Computed values

rock-salt RbH in Fm-3m | r2SCAN+rVV10 | lattice constant a: 5.948 Å [experiment: a = 6.036 Å (X-ray powder diffraction)]
andradite (Ca<sub>3</sub>Fe<sub>2</sub>Si<sub>3</sub>O<sub>12</sub>) | vdW-DF3-opt2 | lattice constant a: 12.081 Å [experiment: a = 12.059 Å (andradite)]
Sm<sub>2</sub>Ti<sub>2</sub>O<sub>5</sub>S<sub>2</sub> in I4/mmm | AM05 | lattice constant a: 3.803 Å | lattice constant c: 22.867 Å [experiment: a = 3.819, c = 22.964 Å (diffraction)]
stannite Cu<sub>2</sub>CoSnS<sub>4</sub> | vdW-DF3-opt2 | lattice constant a: 5.379 Å | lattice constant c: 10.617 Å [experiment: a = 5.396, c = 10.789 Å (diffraction)]
ferruccite (NaBF4) in Cmcm | PBEsol | lattice constant a: 6.864 Å | lattice constant b: 6.193 Å | lattice constant c: 6.870 Å [experiment: a = 6.842, b = 6.272, c = 6.795 Å (293 K, synchrotron powder XRD, on the paper's own axes)]
monoclinic GeP | HSEsol | lattice constant a: 15.793 Å | lattice constant b: 3.602 Å | lattice constant c: 9.352 Å | cell angle β: 104.63 degrees [experiment: a = 15.195, b = 3.634, c = 9.194 Å (single crystal, single-crystal X-ray diffraction, on the paper's own axes)]
NaCl-type KI | RPBE | lattice constant a: 7.427 Å [experiment: a = 7.066 Å (fcc, 298 K)]
bixbyite-type Tm<sub>2</sub>S<sub>3</sub> | PBEsol | lattice constant a: 12.368 Å [experiment: a = 12.489 Å (diffraction)]